DFT results

With DFT-HSE06, we obtain for Rb₃AuPb₄ [Pmmn] a computed minimum vertical gap between the valence and conduction bands of 0.88 eV and a computed band gap with SOC of 0.72 eV.

With DFT-r2SCAN, we obtain for orthorhombic Y2TiO5 [Pnma] a computed minimum vertical gap between the valence and conduction bands of 4.02 eV.

With PBE0, we obtain for NaCN2H [Pbcm] a computed minimum vertical gap between the valence and conduction bands of 6.20 eV, a ρ of 1.77 g/cm^3 and an E_hull (compound itself excluded from the hull) of 54 meV per atom.

Calculations on ZnIn2GeN4 [I-42m] with DFT-HSE06 yield a computed minimum vertical gap between the valence and conduction bands of 1.56 eV and a computed band gap with SOC of 1.55 eV.

With DFT-HSE06, we obtain for CsLi2BS3 [Pnma] a computed minimum vertical gap between the valence and conduction bands of 4.25 eV.

Experiment gives InP (F-43m) a band gap of 1.35 eV (300 K). Calculations on ZB indium(III) phosphide with DFT-r2SCAN yield a computed minimum vertical gap between the valence and conduction bands of 1.01 eV.

As measured, LiGaS2 (Pna21) has a band gap of 4.15 eV. Calculations on orthorhombic lithium gallium sulfide with DFT-r2SCAN yield a computed minimum vertical gap between the valence and conduction bands of 3.66 eV.

Calculations on CaMgTi₂O₆ [P4₂/nmc] with DFT-HSE06 yield a computed minimum vertical gap between the valence and conduction bands of 3.90 eV.

With DFT-HSE06, we obtain for potassium perrhenate [I4₁/a] a computed minimum vertical gap between the valence and conduction bands of 5.60 eV.

Calculations on Bi3InTa4O16 [P1] with DFT-HSE06 yield a computed minimum vertical gap between the valence and conduction bands of 4.33 eV, a computed band gap with SOC of 3.86 eV, a ρ of 9.05 g/cm^3 and an E_hull (compound itself excluded from the hull) of 33 meV per atom.

With DFT-HSE06, we obtain for LiGdO₂ [Pnma] a computed minimum vertical gap between the valence and conduction bands of 5.98 eV and a computed band gap with SOC of 5.93 eV.

Calculations on Ga₂SbP [P4̄m2] with DFT-HSE06 yield a computed minimum vertical gap between the valence and conduction bands of 0.86 eV.

With DFT-HSE06, we obtain for Ca₄Nb₂O₉ [P2₁/c] a computed minimum vertical gap between the valence and conduction bands of 4.99 eV.

With DFT-HSE06, we obtain for La₂MgO₄ [Cmce] a computed minimum vertical gap between the valence and conduction bands of 4.85 eV, a ρ of 6.34 g/cm^3 and an E_hull (compound itself excluded from the hull) of 58 meV per atom.

Calculations on TbCuTe₂ [P3m1] with DFT-HSE06 (remark: 4f levels left out) yield a computed minimum vertical gap between the valence and conduction bands of 2.04 eV.

With r2SCAN+rVV10, we obtain for CsSb₂F₇ [C2/c] a computed minimum vertical gap between the valence and conduction bands of 4.86 eV.

As measured, SrPbO3 (Pnma) has a band gap of 1.76 eV (optical). With DFT-HSE06, we obtain for orthorhombic perovskite strontium plumbate a computed minimum vertical gap between the valence and conduction bands of 1.38 eV and a computed band gap with SOC of 1.36 eV.

With PBE0, we obtain for Ba4CaMgSi8B4O28 [Cm] a computed minimum vertical gap between the valence and conduction bands of 7.39 eV, a ρ of 3.65 g/cm^3 and an E_hull (compound itself excluded from the hull) of 2 meV per atom.

With DFT-HSE06, we obtain for zinc oxysulfate [Cmcm] a computed minimum vertical gap between the valence and conduction bands of 5.60 eV, a ρ of 3.81 g/cm^3 and an E_hull (compound itself excluded from the hull) of 13 meV per atom.

Calculations on KCdAs [P4/nmm] with DFT-HSE06 yield a computed minimum vertical gap between the valence and conduction bands of 0.84 eV.

Calculations on Na4OBr2 [I4/mmm] with DFT-HSE06 yield a computed minimum vertical gap between the valence and conduction bands of 3.51 eV and a computed band gap with SOC of 3.49 eV.

With DFT-HSE06, we obtain for palladium selenate [C2/c] a computed minimum vertical gap between the valence and conduction bands of 3.46 eV and a computed band gap with SOC of 3.27 eV.

With DFT-HSE06, we obtain for RbK2SmV2O8 [P-3m1] (remark: 4f levels left out) a computed minimum vertical gap between the valence and conduction bands of 5.09 eV.

Calculations on Ba4In2Te2S5 [P4/mbm] with DFT-HSE06 yield a computed minimum vertical gap between the valence and conduction bands of 2.94 eV and a computed band gap with SOC of 2.75 eV.